Q: What does AM05 give for orthorhombic TiSnO4 [Cmmm, orthorhombic]?
A: The cell volume per atom is 11 A^3/atom.

Task: estimate the PET-MAD-S 1.6+D3(BJ) (machine-learned potential) result for orthorhombic ordered Mg0.25Cd0.25Hg0.5Te [Pmm2, orthorhombic].
Answer: cell volume per atom 34 A^3/atom

Task: estimate the PET-MAD-S 1.6 (machine-learned potential) result for orthorhombic ordered InTe0.5S0.5 [Ima2, orthorhombic].
Answer: cell volume per atom 30 A^3/atom

Task: estimate the r²SCAN+rVV10 result for TlGaSeTe [P-6m2].
Answer: cell volume per atom 31 A^3/atom

Q: What does PET-OMat-S (machine-learned potential) give for cubic RuGe [Pm-3m, cubic]?
A: The cell volume per atom is 14 A^3/atom.

Task: estimate the PBE result for monoclinic SbGa3Al2N6 [Cm, monoclinic].
Answer: cell volume per atom 12 A^3/atom

Task: estimate the r2SCAN result for hexagonal YAgGe [P-62m, hexagonal] (-1% strain applied along the [11-20] axis).
Answer: cell volume per atom 21 A^3/atom

Task: estimate the PET-MAD-S 1.6 (machine-learned potential) result for spinel CdIn2O4 [Fd-3m].
Answer: cell volume per atom 14 A^3/atom
Experimentally, it has a volume of 13.75 Å³/atom (diffraction).

Task: estimate the MACE-MPA-0 (machine-learned potential) result for orthorhombic perovskite BaTiO3.
Answer: cell volume per atom 13 A^3/atom
Experiment gives BaTiO3 (Amm2) a volume of 12.85 Å³/atom (diffraction).

Task: estimate the MACE-MPA-0+D3(BJ) (machine-learned potential) result for monoclinic AgH4BiO4 [P2/m, monoclinic].
Answer: cell volume per atom 11 A^3/atom

Task: estimate the PBEsol result for rhombohedral InF3 [R-3c, rhombohedral].
Answer: cell volume per atom 15 A^3/atom
When InF3 (R-3c) is measured, the volume is 15.19 Å³/atom (diffraction).

Task: estimate the PET-OMAD-S (machine-learned potential) result for monoclinic ordered Sn0.25Ge0.375Si0.375 [Cm, monoclinic].
Answer: cell volume per atom 24 A^3/atom